DFT results

With HSE06, as a correction to r2SCAN+rVV10, we obtain for the (001) surface of CsCaSb in P4/nmm an ionization energy (HSE06) of 2.65 eV and a depth of the HSE06 conduction band edge below the vacuum level at the most stable surface of 0.24 eV. Calculations on the CsGaAl₂As₂Te₂ (0 0 1) surface in I4̄m2, No. 119 with HSE06, as a correction to r2SCAN+rVV10 yield an ionization energy (HSE06) of 1.40 eV and a depth of the HSE06 conduction band edge below the vacuum level at the most stable surface of -0.33 eV. With HSE06, as a correction to r2SCAN+U+rVV10, we obtain for the MnReAsO₇ (0001) surface in P3̄, No. 147 an ionization energy (HSE06) of 8.81 eV and a depth of the HSE06 conduction band edge below the vacuum level at the most stable surface of 5.49 eV. Calculations on the Cu(BF₄)F₂ (1 0 0) surface in P2₁/c, No. 14 with HSE06, as a correction to r2SCAN+rVV10 yield an ionization energy (HSE06) of 12.37 eV and a depth of the HSE06 conduction band edge below the vacuum level at the most stable surface of 9.82 eV. With HSE06, as a correction to r2SCAN+rVV10, we obtain for the (001) surface of AlTi4Ge2AsO16 in Pmma an ionization energy (HSE06) of 8.51 eV and a depth of the HSE06 conduction band edge below the vacuum level at the most stable surface of 5.60 eV. When WS2 (R3m) is measured, the ionisation energy is 5.74 eV (film, 1 layer). Calculations on the WS₂ (0001) surface in R3m, No. 160 with HSE06, as a correction to r2SCAN+rVV10 yield an ionization energy (HSE06) of 5.20 eV and a depth of the HSE06 conduction band edge below the vacuum level at the most stable surface of 3.88 eV. With HSE06, as a correction to r2SCAN+U+rVV10, we obtain for the Ni₆Mo₂Sb₂O₁₇ (0 0 1) surface in P1̄, No. 2 an ionization energy (HSE06) of 9.47 eV and a depth of the HSE06 conduction band edge below the vacuum level at the most stable surface of 6.16 eV. With HSE06, with the vacuum from r2SCAN+rVV10, we obtain for the Ba₃As₂S₆ (112̄0) surface in R3c, No. 161 (against: CdTe) an ionization energy (HSE06) of 5.20 eV and a depth of the HSE06 conduction band minimum below the vacuum level of 2.21 eV.